[r2SCAN meta-GGA] PtTeSe in P3m1: density of states within about 0.4 eV of the Fermi level = 0.289 states/eV per atom, highest zone-centre vibration of the computed cell = 196.2 cm⁻¹
[MACE-MPA-0 (machine-learned potential)] Ag4Au in Immm: volume = 18.0 Å³/atom
[HSE06 hybrid DFT] Al6RhNi3Nb2 in I4mm, at 5 GPa: density of states within about 0.4 eV of the Fermi level = 0.349 states/eV per atom
[HSE06 hybrid DFT] ordered In0.5Al0.5TiSb2 in R3m: magnetic moment = 0.26 μB/atom
[r2SCAN+D3(BJ)-ATM] SrLu2S2H4 in I4/mmm: calculated smallest direct gap = 2.115 eV
[PET-OMat-S (machine-learned potential)] Mo in Im-3m, -0.5% uniaxial strain along [110]: volume = 15.8 Å³/atom [measured: unstrained Mo (Im-3m): volume 15.58 Å³/atom (diffraction)]
[r2SCAN meta-GGA] ferroelectric LiNbO3 in R3c, +1.2% uniaxial strain along [0001] (remark: without LO-TO splitting): highest zone-center phonon = 886 cm-1 [measured: unstrained LiNbO3 (R-3): highest zone-centre phonon 738 cm⁻¹ (powder, Raman scattering)]
[DFT (PBEsol)] Cd3Mg3Se2Te4 in P3m1, +1% biaxial strain in the (0001) plane: calculated smallest direct gap = 0.940 eV
[r2SCAN meta-GGA] RbScC2S5O in P1 (remark: doubtful): electron effective mass = 1.38 m_e
[DFT (PBEsol)] NbN in I4_1md, +2.4% biaxial strain in the (001) plane (remark: without LO-TO splitting): highest zone-center phonon = 573 cm-1
[DFT (PBEsol)] Ti2Sn in P63/mmc, +3% biaxial strain in the (0001) plane, other dimensions held: density of states within about 0.2 eV of the Fermi level = 0.694 states/eV per atom, energy relative to the unstrained cell = 30.66 meV/atom, mean in-plane stress, positive in tension = 8.478 GPa
[DFT (PBEsol)] Cd2AgCuBa2S5 in Cm, +1.5% biaxial strain in the (001) plane (remark: without LO-TO splitting): highest zone-center phonon = 298 cm-1
[r2SCAN meta-GGA] Ir2CaSiGe in I4mm, +2% biaxial strain in the (100) plane: density of states within about 0.2 eV of the Fermi level = 0.257 states/eV per atom, energy relative to the unstrained cell = 10.57 meV/atom, mean in-plane stress, positive in tension = 4.721 GPa
[mBEEF] Mg2Cd2Sn2Se5S in Cm (remark: doubtful: it includes the strain energy of another functional's geometry): formation energy = -0.70 eV/atom
[vdW-DF-C09] Hg2Zn3SSe4 in R3m: formation energy = -0.48 eV/atom
[vdW-DF2] Fe2CuIO6 in R3: magnetic moment = 0.00 μB/atom
[PET-MAD-S 1.6 (machine-learned potential)] Ti2VWN2 in P4mm: bulk modulus = 161 GPa
[HSE06 hybrid DFT] BeO in P4_2/mnm, -1.2% biaxial strain in the (001) plane: calculated smallest direct gap = 9.294 eV [measured: unstrained BeO (wurtzite, P63mc): band gap 10.5 eV (approximate value)]
[MACE-MPA-0 (machine-learned potential)] ScRh2In in Fm-3m: volume = 16.8 Å³/atom
[MACE-MPA-0 (machine-learned potential)] Mg2Zn2STe3 in Pmm2: volume = 29.4 Å³/atom
[RPA@r2SCAN] AlGe3C3N in Pm: formation energy = -0.08 eV/atom
[DFT (PBEsol)] WAlO4 in P21/c: calculated band gap = 0.00 eV
[r2SCAN meta-GGA] CuScSrTe3 in Cmcm: electron effective mass = 0.62 m_e
[r2SCAN meta-GGA] GeZr2O6 in Cm: density = 5.183 g/cm³, mean distance to the nearest neighbour = 1.981 Å, lattice constant a = 14.64 Å, lattice constant b = 3.153 Å, lattice constant c = 4.873 Å, β of the conventional cell = 90.48 °
[HSE06 hybrid DFT] Au3Ag3O4 in R-3m: calculated band gap = 0.00 eV
[r2SCAN meta-GGA] Sn2HfS4Se2 in P-3m1: hole mass (harmonic mean over directions) = 0.514 m_e
[EV93] Al2MgSe4 in P-42m: electron effective mass = 0.26 m_e
[LMBJ] ZnCd2O3 in Cc: electron effective mass = 0.29 m_e
[DFT (PBEsol)] chalcopyrite CuBS2, +3% biaxial strain in the (110) plane, other dimensions held: static dielectric constant = 10.1
[rigid-ion Morse (force field)] Ba2MgO3 in Immm: volume = 16.8 Å³/atom
[DFT-LDA] CdCN2 in I-42d: calculated band gap = 2.50 eV
[DFT (PBEsol)] Co2FeSn in P4/mmm: elastic constant C12 = 65.48 GPa, elastic constant C13 = 174.6 GPa, elastic constant C33 = 233.3 GPa, elastic constant C44 = 116.9 GPa, largest spin moment on one atom = 2.834 μB, Poisson's ratio (Hill average) = 0.335